{"compound": "tetragonal PbTiN2", "space_group": "P4/nmm", "system": "-3.6% (100) biaxial strain", "method": "B3LYP", "calculated minimum direct band gap [eV]": 1.844}
{"compound": "rhombohedral ScInO3", "space_group": "R32", "method": "HSE06", "calculated minimum direct band gap [eV]": 4.794}
{"compound": "tetragonal hafnium titanate", "space_group": "P-4m2", "system": "in the HfZrO4 lattice", "method": "GW (G0W0 from PBE)", "calculated minimum direct band gap [eV]": 3.633}
{"compound": "orthorhombic GeSiO4", "space_group": "Cmmm", "system": "+1.5% (001) biaxial strain", "method": "PBE0@PBE", "calculated minimum direct band gap [eV]": 5.608}
{"compound": "orthorhombic Ge2N2O", "space_group": "Imm2", "system": "[010] axis strained uniaxially by -1.5%", "method": "HSE06@PBE", "calculated minimum direct band gap [eV]": 4.306}
{"compound": "orthorhombic SnSi2Ge3", "space_group": "Imm2", "method": "HSE06", "calculated minimum direct band gap [eV]": 1.010}
{"compound": "rhombohedral AgLiSb2F12", "space_group": "R-3m", "system": "at 5 gigapascals", "method": "HSE06@PBE", "calculated minimum direct band gap [eV]": 3.670}
{"compound": "monoclinic GeHf2N4", "space_group": "Pm", "method": "PBE0@PBE", "calculated minimum direct band gap [eV]": 3.308}
{"compound": "tetragonal Ba2TiSnO6", "space_group": "P4/mmm", "method": "rVV10", "calculated minimum direct band gap [eV]": 1.907}
{"compound": "rhombohedral InSbNi2O6", "space_group": "R3", "system": "+2% (0001) biaxial strain", "method": "r2SCAN", "calculated minimum direct band gap [eV]": 1.101}
{"compound": "Ga5AlN6", "space_group": "P31m", "system": "-2% uniaxial strain along [11-20]", "method": "PBE", "calculated minimum direct band gap [eV]": 2.045}
{"compound": "monoclinic TaSbV2O10", "space_group": "Pm", "method": "LDA", "calculated minimum direct band gap [eV]": 1.561}
{"compound": "rhombohedral K2TaNbO6", "space_group": "R3m", "method": "HSE06@PBE", "calculated minimum direct band gap [eV]": 3.756}
{"compound": "cubic Cd3ZnSe4", "space_group": "P-43m", "method": "PBE", "calculated minimum direct band gap [eV]": 0.585}
{"compound": "Cs3RbF4", "space_group": "Cmmm", "method": "LDA", "calculated minimum direct band gap [eV]": 4.910}
{"compound": "monoclinic NaLaZr2O6", "space_group": "Cm", "method": "LDA", "calculated minimum direct band gap [eV]": 3.529}
{"compound": "paraelectric lithium metaniobate", "expt.": "LiNbO3 (R3c): smallest direct gap = 3.9 eV (single crystal, 298 K, direct transition)", "method": "revPBE", "calculated minimum direct band gap [eV]": 2.746}
{"compound": "rhombohedral CsPt2S3", "space_group": "R-3m", "method": "BLYP", "calculated minimum direct band gap [eV]": 1.304}
{"compound": "monoclinic indium(II) selenide", "space_group": "C2/m", "expt.": "InSe (hexagonal layered): smallest direct gap = 1.4 eV", "method": "r2SCAN", "calculated minimum direct band gap [eV]": 1.389}
{"compound": "monoclinic Mg2CdZnO4", "space_group": "Pm", "system": "shear strain of +3.38% between the [001] and [010] directions", "method": "HSE06@PBE", "calculated minimum direct band gap [eV]": 2.724}
{"compound": "tetragonal Ga2AlPAs2", "space_group": "I-4m2", "system": "+1.5% [100] uniaxial strain, lateral dimensions fixed", "method": "PBE0@PBE", "calculated minimum direct band gap [eV]": 2.601}
{"compound": "cubic BaSrMgTeO6", "space_group": "F-43m", "method": "HSE06@PBE", "calculated minimum direct band gap [eV]": 3.632}
{"compound": "tetragonal zirconium(IV) silicate", "space_group": "I4_1/amd", "system": "[110] axis strained uniaxially by -3%", "method": "PBE", "calculated minimum direct band gap [eV]": 4.835}
{"compound": "monoclinic WMoS2Se2", "space_group": "Pm", "expt.": "WMoS2Se2 (alloy, P63/mmc): optical gap = 1.74 eV (nanostructure, UV-Vis absorbance)", "method": "LDA", "calculated minimum direct band gap [eV]": 1.448}
{"compound": "hexagonal SnSiC2", "space_group": "P6_3mc", "method": "LDA", "calculated minimum direct band gap [eV]": 2.136}
{"compound": "orthorhombic boron nitride", "space_group": "Fmm2", "system": "-3.6% biaxial strain parallel to (010), zero out-of-plane strain", "expt.": "BN (hexagonal layered, P63/mmc): smallest direct gap = 6.36 eV (film, 300 K, photocurrent excitation spectroscopy)", "method": "GFN1-xTB (tight binding)", "calculated minimum direct band gap [eV]": 4.137}
{"compound": "PbSi5N8", "space_group": "R-3m", "method": "HSE06@PBE", "calculated minimum direct band gap [eV]": 2.185}
{"compound": "alpha-lead difluoride", "expt.": "PbF2 (cubic, Fm-3m): band gap = 5.0 eV", "method": "LDA", "calculated minimum direct band gap [eV]": 4.366}
{"compound": "cubic aluminium antimonide", "expt.": "smallest direct gap = 2.3 eV", "method": "GW (G0W0 from PBE)", "calculated minimum direct band gap [eV]": 2.357}
{"compound": "trigonal YGe2SbTe5", "space_group": "P3m1", "method": "HSE06@PBE", "calculated minimum direct band gap [eV]": 0.803}
{"compound": "orthorhombic Pb5Hf4ZrO15", "space_group": "Cmm2", "system": "+2% biaxial strain parallel to (001), zero out-of-plane strain", "method": "PBE", "calculated minimum direct band gap [eV]": 2.382}
{"compound": "ScAsSe2Te", "system": "sheet", "method": "revPBE", "calculated minimum direct band gap [eV]": 0.297}